Computed values

DFT-LDA run on calcium cobalt manganese germanide (CaCoMnGe2) (space group I-4m2) (remark: doubtful: it includes the strain energy of another functional's geometry) finished: formation energy = -0.43 eV/atom
DFT (PBEsol) run on ScRuIn (space group P-62m), (10-10) surface, 4.4 Å film finished: work function Φ = 3.98 eV
r2SCAN+rVV10 run on SrFe2OSe2 (space group Pmmn), Na on the Sr site, 1 out of 4 (remark: not the ground state) finished: calculated E_LUMO − E_HOMO = 0.000 eV
DFT (PBEsol) run on Ba2Pd6AlAs (space group R-3m), Ga substituting for Al, 1 in 4 finished: average DOS within approximately ±0.4 eV of the Fermi level = 0.378 states/eV per atom
optPBE-vdW run on Co2Cu5 (space group C2/m), (100) surface, 8.2 Å film finished: total magnetic moment per atom = 0.44 Bohr magnetons per atom
HSE06 hybrid DFT run on Al2B2P3Sb (space group R3m) finished: calculated direct gap Eg,dir = 1.493 eV, orientationally averaged effective hole mass (harmonic average) = 0.302 mₑ
DFT-LDA run on strontium ruthenium hydride (Sr2RuH6) (space group Fm-3m), (110) facet, 10.6 Å slab finished: valence band maximum below the vacuum level = 3.88 eV
DFT (PBEsol) run on calcium zinc silicide (Ca3Zn2Si4) (space group C2/m) finished: Debye temperature from elastic constants = 447.2 K
r2SCAN meta-GGA run on Ga6AlSb7 (space group R3), neutral Sb vacancy (site 3 of 3), 28-atom cell, from the pure elements finished: formation energy = 3.54 eV
DFT (PBEsol) run on intermetallic NbVMo6 (space group P4/mmm), W on the Mo site (site 2 of 3), 1 out of 24 finished: average DOS within approximately ±0.4 eV of the Fermi level = 0.545 states/eV per atom
DFT (PBEsol) run on zirconium titanium chromium carbide (ZrTi3CrC5) (space group R3m), neutral missing C atom (site 5 of 5), 40-site supercell finished: average DOS within approximately ±0.4 eV of the Fermi level = 0.326 states/eV per atom, near-EF spin polarization = 14.95 %, total magnetic moment per cell = 1.605 μ_B, maximum site-projected spin moment = 1.216 μ_B
DFT (PBEsol) run on (11-20) RbGaSbH surface (space group P3m1), 10.9 Å slab finished: electron affinity = 2.68 eV
optB88-vdW run on (110) intermetallic LaAuCuGa2 surface (space group P4/nmm), 8.7 Å slab (remark: doubtful: it includes the strain energy of another functional's geometry) finished: E_surf = 1.24 J m⁻²
vdW-DF3-opt2 run on intermetallic NiAg7 (space group Fm-3m), Cd on the Ag site (next to 12 Ag), 1 out of 28 (remark: doubtful: it includes the strain energy of another functional's geometry) finished: substitution energy E_sub = -0.19 eV
r2SCAN meta-GGA run on PtAgCu3 (space group I4mm) finished: lattice parameter along the a axis = 2.793 angstrom, c = 17.15 angstrom
r2SCAN meta-GGA run on rubidium titanium selenide (RbTiSe2) (space group C2/c), (001) facet, 5.5 Å slab finished: calculated band-gap energy = 0.48 eV
PBEsol+D3(BJ) run on theta-Al2O3, neutral missing O atom (site 1 of 3), supercell size: 30 atoms, chemical potential limit: O-rich (remark: doubtful: it includes the strain energy of another functional's geometry) finished: formation energy = 6.42 eV
r2SCAN+rVV10 run on ordered Fe5Ga0.5Al2.5 (space group C2), neutral Fe antisite on the Al site (next to 10 Fe), 32-site supercell (remark: doubtful: the cells may differ in a second way, such as a distortion that only some of them made, so their differences needn't come from the stated change) finished: average DOS within approximately ±0.4 eV of the Fermi level = 0.515 states/eV per atom, near-EF spin polarization = -44.98 %, total magnetic moment per cell = 51.53 μ_B, maximum site-projected spin moment = 2.909 μ_B
r2SCAN+rVV10 run on hexagonal LiO (space group P63/mmc), Pb on the Li site (site 1 of 2), 1 out of 36 finished: substitution energy E_sub = 5.87 eV
r2SCAN meta-GGA run on sodium niobium oxide (NaNb3O8) (space group Ibam) finished: lattice parameter along the a axis = 7.344 angstrom, lattice constant b = 10.27 angstrom, c = 7.091 angstrom [experiment: a = 7.324, b = 10.31, c = 7.043 Å (diffraction, on the paper's own axes)]
DFT-LDA run on GaO, (110) film, about 9 Å thick finished: work function Φ = 5.39 eV
r2SCAN meta-GGA run on intermetallic Nb2Ru, (001)-oriented slab, approx. thickness 10 Å, V instead of the outermost Nb finished: work function Φ = 3.86 eV
PBEsol+SOC run on (110) intermetallic RhNi4 surface (space group I4/m), 4.0 Å slab finished: E_surf = 2.75 J m⁻²
rev-vdW-DF2 run on lanthanum palladium silicide (La2PdSi3) (space group Fmmm), Y on the La site (next to 4 Pd and 8 Si), 1 out of 8 finished: average DOS within approximately ±0.4 eV of the Fermi level = 0.435 states/eV per atom